First-principles data

Formula & Space group & Case & lab value & Theory & Remark & Result \\
\hline
Al1 In1 O6 Zn3 & R3m, No. 160 & - & - & r2SCAN & - & net spin moment 0.0 μ_B/atom \\
cadmium tin phosphide chalcopyrite & - & - & refractive index 3.1 (chalcopyrite, at 1600 nm) & HSEsol, of the electrons alone, at long wavelengths & - & index of refraction 3.133; Δn 0.036 \\
sodalite-type tetracalcium trialuminate & - & (100) surface plane & - & r2SCAN & - & specific surface energy 1.7 J/m^2 \\
Au3 Cd1 & Pm$\bar{3}$m, No. 221 & (110) surface plane & - & r2SCAN & - & specific surface energy 0.9 J/m^2 \\
Ga1 Mg2 N4 P1 & Pmn2$_1$, No. 31 & temperature: 300, mass of: P, mass: 74.9 & - & Boltzmann equation in the hybrid HSE06, with P's mass set to 74.9 & - & wave-like tunneling fraction of κ$_L$ at room temperature from the HSE06 Boltzmann transport equation with one element's atomic mass altered 0.49 %; 4ph share of the total scattering rate of heat-carrying phonons at room temperature (HSE06 phonon BTE, mass substitution on one element) 1.8 %; Λ$_{50}$% of κ$_L$ accumulation (300 K, BTE, HSE06, one element's mass changed) 230.4 nm; κ$_{lat}$(300 K) along the a axis from the BTE with HSE06 force constants and mass substitution on one element 49.97 W/m·K; κ$_L$ along b at room temperature (BTE, HSE06, one element's mass modified) 36.10 W/m·K; κ$_{lat}$,c (300 K, BTE, HSE06, mass substitution on one element) 53.85 W/m·K \\
Sc3CuAl3Si2 & P-62m & (11-20) surface & - & r2SCAN & - & specific surface energy 1.5 J/m^2 \\
Al1 Ga1 Sb2 & R3m, No. 160 & - & - & r2SCAN+rVV10 & - & atomic volume 29 Å3/atom \\
O1 Te1 Zr1 & P4/nmm, No. 129 & - & - & HSE06+D3 & - & BTE-calculated a-axis lattice thermal conductivity κ$_L$ at room temperature at the HSE06 level 15.58 W/m·K; phononic thermal conductivity κ$_{ph}$ parallel to the crystallographic b axis at room temperature from the BTE at the HSE06 level 15.58 W/m·K; lattice thermal cond. κ$_{latt}$ ∥ c (T = 300 K, HSE06, Boltzmann eq.) 2.81 W/m·K; Γ$_{4ph}$/Γ$_{total}$ of heat-carrying modes (300 K, BTE, HSE06) 3.4 %; highest principal lattice thermal conductivity at room temperature from the Peierls–Boltzmann equation with the HSE06 hybrid functional 15.58 W/m·K; κ-weighted median phonon MFP (HSE06, BTE, 300 K) 42.4 nm \\
Hf1 La3 O1 & Pm$\bar{3}$m, No. 221 & (100) surface plane & - & r2SCAN+rVV10 & - & specific surface energy 1.1 J/m^2 \\
Cu11 Mn13 O32 & C2/m, No. 12 & - & - & r2SCAN+U & - & B$_0$ 163 GPa \\
ScInTe3 & Cmc21 & - & - & HSEsol & - & formation energy -0.9 eV/atom \\
In1 S3 Sm1 & Pmc2$_1$, No. 26 & - & - & DD-r2SCANH & 4f levels left out & calculated electronic band gap 2.5 eV \\
Hg1 Mg1 Se2 & Pmn2$_1$, No. 31 & - & - & r2SCAN & - & atomic volume 28 Å3/atom \\
Ca1 S1 Te1 Zn1 & R3m, No. 160 & - & - & r2SCAN & - & G 7 GPa; Young modulus 20 GPa \\
ThPtSn & F-43m & temperature: 600, carriers: holes, doping: 19 & - & AMSET, without screening, in r2SCAN with spin-orbit coupling & - & p-type carrier mobility at 600 K computed with AMSET 149 cm²/(V s); S (AMSET, p = 10¹⁹ cm⁻³, T = 600 K) 476 μV/K; AMSET-calculated p-type power factor maximized over carrier concentration at 600 K 156.1 μW/(cm K²) \\
Al3 Cl12 Ho1 & P3$_1$12, No. 151 & - & - & at 0 K, r2SCAN+rVV10 & - & largest linear electro-optic coefficient at constant strain 0.36 pm/V; maximum n³r (clamped) 1.4 pm/V; clamped (n³r/ε)_max with ε along the field 0.36 pm/V \\
Pt5 Sn1 Zn2 & I4/mmm, No. 139 & - & - & r2SCAN & - & D$_{calc}$ 16.64 g/cc; energy relative to the most stable decomposition products 56 meV atom⁻¹; crystal binding energy relative to isolated atoms 4.78 eV/atom; DOS at the Fermi level 0.45 per eV per atom \\
Ni7 Ta3 & C2/m, No. 12 & - & - & r2SCAN+rVV10 & - & B$_0$ 243 GPa \\
Be1 P2 Sn1 & I$\bar{4}$2d, No. 122 & - & - & AMSET without the carriers' screening of phonons (r2SCAN's bands fitted to HSE06's, with spin-orbit coupling) & - & ratio of POP to total scattering rate for holes in the pristine crystal at T = 600 K 91 %; p-type power factor anisotropy at 600 K (AMSET, best-axis peak over worst-axis value at the same doping) 1.1; maximum p-type power factor along the best axis at 600 K from AMSET 44.6 μW/(cm K²); hole conductivity σ$_p$ from AMSET (10¹⁹ holes/cm³, 600 K) 96 S/cm; hole mobility at p = 10¹⁹ cm⁻³ and 600 K (AMSET) 60 cm²/(V s) \\
SrNi2F6 & P-31m & - & - & HSE06 & - & birefringence at 248 nm from the HSE06 band structure 0.011; refractive index n at 248 nm from the HSE06 band structure 1.51 \\
Co2 Sc1 & Fd$\bar{3}$m, No. 227 & NM calculation & Co2 Sc1 (Fd-3m): formation enthalpy -97.5 kJ/mol, or -0.337 eV per atom (give or take 0.022, by direct synthesis calorimetry) & r2SCAN & - & formation energy -0.1 eV/atom \\
Cu1 Rh5 & P$\bar{3}$m1, No. 164 & wavelength: 800, thickness: 10 & - & r2SCAN, from the optical spectrum & - & Drude plasma frequency 7.64 eV \\
Ca2 Lu6 O12 Sr1 & P$\bar{6}$, No. 174 & - & - & r2SCAN & - & G 75 GPa; Young modulus 190 GPa \\
Ga1 Ge2 Ru3 & P4/mmm, No. 123 & - & - & r2SCAN & - & electrical resistivity at 300 K 7 μΩ-cm \\